Crystal, Symmetry, System, observed, Method, Remark, Result
Mg4Pt2PdZn, C2/m, -, -, GGA-PBEsol, -, length of lattice vector a 7.709 angstrom; b 4.461 angstrom; c lattice constant 7.740 angstrom; ρ_calc 8.707 g/cc; average nearest-neighbor distance 2.709 angstrom; mean Zn–neighbor distance (14 nearest neighbors) 2.917 angstrom
Föppl-structure LiO, -, -, "optical gap = 3.0 eV (powder, 295 K, UV/Vis diffuse reflectance)", DSH, -, calculated widest DOS gap near the Fermi level E_F 7.045 eV; calculated energy gap between occupied and unoccupied states 7.045 eV
monoclinic SrCuZn3, C2/c, "Ba substitutional on Sr (Ba_Sr), on 1 of 6 sublattice sites", -, r²SCAN, -, length of lattice vector a 6.259 angstrom; b 10.10 angstrom; c lattice constant 6.226 angstrom; average nearest-neighbor distance at the 17-coordinate dopant site 3.407 angstrom; relative change in volume per atom 1.404 %
Fr2BiF6, -, "(10-11) slab, around 8 Å in thickness, indices relative to the ordered structure's axes, outermost F exchanged for Cl", -, GGA-PBEsol, -, average nearest-neighbor distance 2.462 angstrom; distance between the outermost atomic planes 7.843 angstrom; distance from a substituted site to the nearest host atom in the film 2.580 angstrom
orthorhombic WMoS3Se, Imm2, "neutral S vacancy (V_S) (site 3 of 3), 24 atoms/cell", -, rVV10, -, calculated energy gap between occupied and unoccupied states 0.024 eV
rhombohedral Ba2La2NiTe2O12, R-3, "neutral La vacancy (V_La), 38-atom simulation cell, with respect to the elemental phases", -, r2SCAN+rVV10, doubtful: it includes the strain energy of another functional's geometry, defect formation energy 14.35 eV
orthorhombic SrPb4Se5, Immm, -, -, PET-OMat-S (machine-learned potential), -, average volume per atom 30.3 Å³/atom
CsNaTlBi, R3m, "Se substituting for Bi, 1 in 8", -, SCAN+rVV10, doubtful: it includes the strain energy of another functional's geometry, substitution energy E_sub -1.66 eV
rhombohedral Ca2IrB, R3m, -, -, GGA-PBEsol, -, DOS near E_F (about ±0.4 eV) 0.605 states/eV per atom
1T-PtSe2, P-3m1, "free-standing 2D crystal, 2 ML", -, LDA, -, electron affinity (EA) 4.85 eV
(1 0 0) orthorhombic GdAlO3 surface, -, thickness t = 8.0 Å, -, HSE12s, -, electron affinity (EA) 2.45 eV
hexagonal ZrCuSn, P-6m2, "As substitutional on Sn (As_Sn), on 1 of 12 sublattice sites", -, GGA-PBEsol, -, substitution energy E_sub -0.34 eV
tetragonal FeIr5, P4/mmm, "Ni substitutional on Fe (Ni_Fe), on 1 of 8 sublattice sites", -, r²SCAN, doubtful, substitution energy E_sub 0.15 eV
rhombohedral MgSc2MnO6, R-3, "Cu substitutional on Mg (Cu_Mg), on 1 of 4 sublattice sites", -, PBEsol+DMFT, -, largest long-lived d-shell local moment in the paramagnetic state 2.955 μB; maximum short-time (τ = 0) d-shell moment 3.153 μB
hexagonal Ni2Cu3Al3, P-62m, "neutral interstitial C (C_i), 24-atom simulation cell, with respect to the elemental phases", -, MS-PBEl, doubtful: it includes the strain energy of another functional's geometry, defect formation energy 2.43 eV
CuAsF5, C2/c, -, -, MGGAC, not the ground state, maximum local spin moment 0.813 μB